Computed values

| crystal | space group | method | remark | volume [A^3/atom] | experimental value |
|---|---|---|---|---|---|
| B4La2MnRh4 | C2/m | r2SCAN meta-GGA | - | 14 | - |
| MgAg2GeO4 | I-4 | DFT-LDA | - | 13 | - |
| Nb5PdRu6 | Immm | PET-OMat-S (machine-learned potential) | - | 16 | - |
| ordered Y2GaSn0.5Ge1.5 | Cm | HSE06 hybrid DFT | - | 23 | - |
| ordered LuSe0.5S0.5 | P4/mmm | HSE06 hybrid DFT | - | 21 | - |
| In3GaSe3S | Cm | rev-vdW-DF2 | - | 28 | - |
| Ba2Ga3Ge | P6/mmm | DFT (PBEsol) | - | 27 | - |
| NbS4Se2Sn2 | C2/m | rVV10 | - | 24 | - |
| Mo2Pd3 | I4/mmm | MEAM (force field) | doubtful: it relaxed to a cell whose proportions differ from the given one's by over 8% | 15 | - |
| AlAs3Ga4InN3 | P3 | DFT (PBEsol) | - | 17 | - |
| CdHg6S5SeTe | Cm | Stillinger-Weber (force field) | - | 27 | - |
| Ge2Se6Te | C2/m | r²SCAN+rVV10 | - | 25 | - |
| LuScTa2O8 | P2 | DFT (PBEsol) | - | 12 | - |
| ordered Rb0.5K1.5TeBr4I2 | Pm | HSE06 hybrid DFT | - | 40 | - |
| Ru2TaVO8 | Imm2 | DFT (PBEsol) | - | 10 | - |
| Ga2Ge2O7 | P21/c | r2SCAN meta-GGA | - | 12 | - |
| MnP-type NiSi | Pnma | r2SCAN meta-GGA | - | 12 | volume = 12.10 Å³/atom (diffraction) |
| As2PdZr | P4/nmm | PET-OMAD-S (machine-learned potential) | - | 17 | - |
| Al7P4Sb2As | P1 | r2SCAN meta-GGA | - | 23 | - |
| ordered In0.25Al0.625Ga0.125Se0.5S0.5 | Cm | rVV10 | - | 25 | - |
| AgCuIn2Te4 | Pm | SevenNet-0 (machine-learned potential) | - | 33 | - |
| Al2BAs3 | Imm2 | optPBE-vdW | - | 20 | - |
| Cr2NZn | Cmcm | MACE-MPA-0 (machine-learned potential) | - | 11 | - |
| Ru4ScV3 | P4/mmm | DFT (PBEsol) | - | 14 | - |
| CrNb2V | Cmmm | MACE-MPA-0 (machine-learned potential) | - | 15 | - |
| AsBiO5Pb | P-1 | r²SCAN+rVV10 | - | 15 | - |
| Na5SbO5 | C2/m | MACE-MPA-0 (machine-learned potential) | - | 14 | - |
| ordered Cs0.5Rb0.25K0.25CdSb0.5As0.5 | P1 | r2SCAN meta-GGA | - | 33 | - |
| Ga2IrSc | P21/m | r2SCAN meta-GGA | - | 17 | - |
| AgPd5Sc4 | P4/mmm | r2SCAN meta-GGA | - | 17 | - |
| HfNiSiGe | Pm | HSE06 hybrid DFT | - | 15 | - |
| AlNNiSc | P4/nmm | r²SCAN+rVV10 | - | 13 | - |